First-principles data

SnGe<sub>4</sub>S<sub>3</sub>Te<sub>2</sub> (R3m, #160) ((0001) plane strained biaxially by +2.4%) was studied in GGA-PBEsol, where its total energy per atom referenced to zero strain equals 7.763 meV/atom and its ⟨σ<sub>∥</sub>⟩ (tension positive) equals 2.293 GPa.
Within HSE, MnCo<sub>2</sub>B<sub>4</sub> (Immm, #71) (spin spiral with a rotation angle of 90°) is found to have a largest atomic spin magnetic moment of 2.790 Bohr magnetons.
V<sub>2</sub>CoNiSi<sub>2</sub> (P-4m2, #115) ((001) plane strained biaxially by +1%) was studied in GGA-PBEsol, where its cell parameter a equals 3.855 Å, its c lattice constant equals 5.354 Å, its density equals 5.753 g/cc, its average nearest-neighbor distance ⟨d<sub>NN</sub>⟩ equals 2.330 Å, its d<sub>min</sub>(Co–first shell) equals 2.321 Å and its longest Co–neighbour distance in the first coordination sphere equals 2.355 Å.
Within HSE, TiCr<sub>2</sub>MnO<sub>8</sub> (Cm, #8) is found to have a calculated energy gap of 1.5 eV.
Within r²SCAN, BaEuAg<sub>2</sub>Cu<sub>2</sub>Ge<sub>4</sub> (C222, #21) (uniaxial strain ε = -1% along [001]) is found to have an average volume per atom of 20 Å3/atom.
Ti3Co3NiPtAl2 (Cm) (-3.6% uniaxial strain along [010], other dimensions held) was studied in GGA-PBEsol, where its electronic density of states near the Fermi level (within about 0.2 eV) equals 0.748 states/eV per atom, its near-E<sub>F</sub> spin polarization equals 5.71 %, its largest atomic spin magnetic moment equals 0.572 Bohr magnetons, its total energy per atom referenced to zero strain equals 17.42 meV/atom and its uniaxial stress σ (positive in tension) equals -11.80 GPa.
Within PET-OMat-S (machine-learned potential), ZnPbP<sub>2</sub> (Aem2, #39) is found to have an E<sub>form</sub> of 0.0 eV/atom.
Within r²SCAN, Li<sub>2</sub>InNiF<sub>8</sub> (Cmmm, #65) (at a pressure of 3 GPa) is found to have a largest atomic spin magnetic moment of 0.899 Bohr magnetons.
Within r²SCAN, AgCuCoSn (Pmmm, #47) (remark: without LO-TO splitting) is found to have a highest optical phonon frequency at Γ of 210 cm^-1.
Cr2Co3Cu (P4/mmm) was studied in GGA-PBEsol (remark: doubtful), where its magnetic moment equals 0.1 μB per atom.
Within PET-MAD-S 1.6 (machine-learned potential), In<sub>3</sub>Ga<sub>2</sub>NSb<sub>4</sub> (Imm2, #44) is found to have an E<sub>form</sub> of 0.0 eV/atom.
Within OFR2, Pd6Si (P4/mmm) (at 4 GPa) is found to have an average volume per atom of 15 Å3/atom.
KNi<sub>2</sub>Te<sub>2</sub> (I4/mmm, #139) was studied in PBEsol+DMFT, where its largest paramagnetic-state d-shell local moment at long times equals 0.192 Bohr magnetons, its largest instantaneous d-shell magnetic moment equals 1.003 Bohr magnetons and its quasiparticle mass renormalization equals 1.622.
Within GGA-PBEsol, Ti<sub>2</sub>VSi<sub>3</sub> (Amm2, #38) is found to have an average volume per atom of 14 Å3/atom.
MnIrCoSn (F-43m, #216) was studied in SOGGA11, where its electronic density of states near the Fermi level (within about 0.2 eV) equals 0.310 states/eV per atom, its avg. Fermi velocity v<sub>F</sub> equals 5.452 10⁵ m/s, its near-E<sub>F</sub> spin polarization equals 83.96 % and its largest atomic spin magnetic moment equals 3.454 Bohr magnetons.
Within rVV10, C<sub>4</sub>H<sub>4</sub>N<sub>6</sub>S<sub>2</sub> (C2/c, #15) (at a pressure of 2 GPa) is found to have an average volume per atom of 10 Å3/atom. In experiments on C4H4N6S2 (C2/c) at ambient pressure, the volume is 11.82 Å³/atom (293 K, diffraction).
CaAs (P-62m, #189) was studied in HSE, where its calculated min. direct gap equals 1.589 eV.
VOF2 (Imm2) (spins parallel) was studied in B3LYP, where its largest atomic spin magnetic moment equals 1.064 Bohr magnetons.
KU<sub>2</sub>Se<sub>6</sub> (Immm, #71) was studied in r²SCAN, where its E<sub>form</sub> equals -1.4 eV/atom.
Hf<sub>3</sub>ZrO<sub>8</sub> (P-4m2, #115) (-3% (110) biaxial strain, out-of-plane dimension fixed) was studied in HSE06@PBE, where its calculated min. direct gap equals 6.308 eV.
Within PBEsol+U, NiGaF<sub>5</sub> (Immm, #71) is found to have a largest atomic spin magnetic moment of 1.819 Bohr magnetons.
Ag<sub>2</sub>Ga<sub>2</sub>S<sub>3</sub>Se (R3m, #160) was studied in r²SCAN+D3(BJ), where its E<sub>form</sub> equals -0.2 eV/atom.
Within rev-vdW-DF2, Pb3Hg2S5 (R3m) is found to have an average volume per atom of 27 Å3/atom.
Within GGA-PBEsol, TiAl<sub>3</sub>N<sub>4</sub> (Pm-3m, #221) (constrained to the Al<sub>3</sub>InN<sub>4</sub> lattice) is found to have an electronic density of states near the Fermi level (within about 0.2 eV) of 0.206 states/eV per atom, a near-E<sub>F</sub> spin polarization of 6.09 % and a largest atomic spin magnetic moment of 0.147 Bohr magnetons.
Within GGA-PBEsol, KLaZrSnO<sub>6</sub> (P-42<sub>1</sub>m, #113) is found to have a conduction-band effective mass of 0.44 m_0.
Within r²SCAN, SnSi5C6 (P-4m2) is found to have a bulk modulus B<sub>0</sub> of 209 GPa.
Within GGA-PBEsol, Rb<sub>2</sub>PbHfSe<sub>4</sub> (P2/m, #10) (constrained to the K<sub>2</sub>PbHfSe<sub>4</sub> lattice) is found to have a bulk modulus B<sub>0</sub> of 48 GPa.
Within PET-OMat-S (machine-learned potential), Mg3TeSe2 (Immm) (+1% biaxial strain in the (010) plane) is found to have a total energy per atom referenced to zero strain of 1.565 meV/atom and a ⟨σ<sub>∥</sub>⟩ (tension positive) of 1.091 GPa.
HfPtNi<sub>2</sub>Al<sub>4</sub> (R3m, #160) was studied in GGA-PBEsol, where its E<sub>form</sub> equals -0.6 eV/atom.
C<sub>6</sub>H<sub>7</sub>IO<sub>3</sub> (P1, #1) was studied in HLE17, where its calculated min. direct gap equals 4.522 eV.
Within PET-OMat-S (machine-learned potential), Ti<sub>2</sub>FePt<sub>9</sub> (P4/mmm, #123) (remark: not the ground state) is found to have a VRH shear modulus G of 94.95 GPa, an E<sub>Hill</sub> of 248.9 GPa, a C<sub>11</sub> of 307.4 GPa, a C<sub>12</sub> of 178.8 GPa, a C<sub>13</sub> of 175.6 GPa and a C<sub>33</sub> of 300.5 GPa.
Within r²SCAN, InAl3B2N6 (P3m1) (at 10 GPa) is found to have a cell parameter a of 2.961 Å, a c lattice constant of 14.71 Å, a density of 4.479 g/cc and an average nearest-neighbor distance ⟨d<sub>NN</sub>⟩ of 1.723 Å.